Computed values

zirconium titanium silicide ZrTiSi2 (space group Pmn21)
functional: GGA-PBEsol
volume per atom: 16 A^3/atom

tin nitride Sn3N4 (space group I41/amd)
functional: r²SCAN
a-axis lattice constant: 6.397 angstrom
length of lattice vector c: 9.042 angstrom

SSeW (space group P-6m2), neutral missing S atom (site 2 of 2), 48-atom host supercell
functional: GFN1-xTB (tight binding)
remark: doubtful: it relaxed to a cell whose proportions differ from the given one's by over 8%
calculated widest DOS gap near the Fermi level EF: 0.229 eV
calculated HOMO-LUMO gap: 0.229 eV
experiment: SSeW (P3m1): optical gap 1.9 eV (film, 1 layer, 0 K, photoluminescence)

rhombohedral ZnIn2S4 (space group R3m), neutral S vacancy (next to 4 In), 28-atom cell, from the pure elements
functional: SevenNet-l3i5+D3(BJ) (machine-learned potential)
formation enthalpy: 1.6 eV

cadmium mercury telluride CdHgTe2 (space group P3m1), (11-20) facet, film thickness 9.2 Å
functional: GGA-PBEsol
VBM depth below vacuum: 5.2 eV

MgS, (001) film, about 10 Å thick, with Sn for the outermost Mg
functional: GGA-PBE
electron affinity: 3.6 eV

GeN4Si2 (space group Pm)
functional: LAK
calculated energy band gap: 4.8 eV

niobium tungsten sulfide NbW3S8 (space group Pmm2), neutral Li interstitial, relative to the pure elements, supercell of 24 atoms
functional: MACE-MPA-0 (machine-learned potential)
remark: doubtful: it includes the strain energy of another functional's geometry
formation enthalpy: -1.4 eV

indium aluminum phosphide InAl2P3 (space group Imm2)
functional: PET-OMAD-S (machine-learned potential)
volume per atom: 22 A^3/atom

WMoGeSi3 (space group P4mm)
functional: MACE-MPA-0 (machine-learned potential)
formation energy: -0.3 eV/atom

scandium nickel silicide ScNiSi (space group Pnma), Hf-for-Sc substitution, doped with 25% hafnium
functional: r²SCAN
density of states within about 0.4 eV of the Fermi energy: 0.475 states/eV per atom

GeO3Zn ilmenite
functional: HSE06@PBE
calculated widest DOS gap near the Fermi level EF: 4.297 eV
calculated HOMO-LUMO gap: 4.297 eV